Computed values

[r²SCAN] Zr3TiSb4 (space group R3): theoretical band gap = 0.0 eV
[r²SCAN] Zr2CoZn (space group Amm2): theoretical band gap = 0.0 eV
[HSE06] Na5SrTaP4 (space group Cc): theoretical band gap = 2.0 eV
[r2SCAN+U] Sr2CrO4 (space group Pnma): theoretical band gap = 1.6 eV [measured: Sr2CrO4 (I4/mmm): band gap 0.3 eV (film, in-plane optical conductivity)]
[HSE06] RuNbO4 (space group I41md): theoretical band gap = 1.2 eV
[r²SCAN] La7Pt2Au2 (space group Imm2): theoretical band gap = 0.0 eV
[r²SCAN] La4RuPd3 (space group Pmm2): theoretical band gap = 0.0 eV
[HSE06] LaHo3S6 (space group P21/m) (remark: 4f levels left out): theoretical band gap = 1.8 eV
[HSE06] LiYS2 (space group R-3m): theoretical band gap = 2.9 eV
[GW (G₀W₀@r2SCAN)] CaTi2O5 (space group C2): theoretical band gap = 4.0 eV
[r2SCAN+rVV10] ZrNbTe4 (space group C2/m): theoretical band gap = 0.0 eV
[HSE06] NaGaH3BP2O10 (space group C2/c): theoretical band gap = 7.3 eV